formula	space group	system	measured	functional	remark	result
Bi3Se4	R-3m	zirconium atom occupying a bismuth lattice site (site 2 of 2), 1-in-12 replacement	-	r²SCAN+D3(BJ)-ATM	-	substitutional energy -1.86 eV
RuIr3	Pm-3m	-	-	OFR2	-	near-Fermi-level density of states (DOS, window half-width ≈ 0.2 eV) 0.953 states/eV per atom; mean Fermi speed 6.562 10⁵ m/s
Bi2In2Sb2Te9	C2/m	sheet, 1 layer	-	r²SCAN+D3(BJ)	-	ionization potential 5.25 eV
Hf2Zr2WC5	R3m	niobium atom occupying a hafnium lattice site (site 2 of 2), 1-in-6 replacement	-	r²SCAN+SOC	doubtful: it includes the strain energy of another functional's geometry	substitutional energy 0.59 eV
As	C2/m	-	As (R-3m): volume 21.33 Å³/atom (78 K, diffraction)	PET-OMat-S (machine-learned potential)	-	cell volume per atom 20.4 Å^3/atom
ZrIrRhIn	I-4m2	cobalt atom occupying an iridium lattice site, 1-in-8 replacement	-	HSE06	-	near-Fermi-level density of states (DOS, window half-width ≈ 0.4 eV) 0.208 states/eV per atom
Ba3MgAg2	P4/mmm	neutral silver vacancy defect, 24 atoms per supercell	-	r²SCAN	-	near-Fermi-level density of states (DOS, window half-width ≈ 0.4 eV) 0.889 states/eV per atom
Pd2Te2SeS	P3m1	sheet, 2 layers	-	r²SCAN+D3(BJ)	doubtful	electron work function 6.14 eV
cubic Ti2C	-	sulfur atom occupying a carbon lattice site, 25% S-doped	-	PBEsol	-	near-Fermi-level density of states (DOS, window half-width ≈ 0.4 eV) 0.821 states/eV per atom
Sc6Al2N	Fm-3m	-	-	PBEsol	-	near-Fermi-level density of states (DOS, window half-width ≈ 0.4 eV) 0.806 states/eV per atom
(1 1 0) BaCa4Te5 surface	C2/m	8.6 Å thick film	-	PBEsol	-	calculated smallest direct gap 1.750 eV
wurtzite GaAs	P63mc	antimony atom occupying an arsenic lattice site, 1-in-24 replacement	undoped GaAs (zincblende, F-43m): band gap 1.42 eV (298 K)	HSE12	-	calculated largest energy gap near the Fermi level 1.654 eV; calculated energy gap between occupied and unoccupied states 1.654 eV